How well do first-principles methods describe LaF3 (P63cm)?

Volume: experiment: 13.62 Å³/atom (diffraction) | calculated: DFT (r2SCAN) 13.67 Å³/atom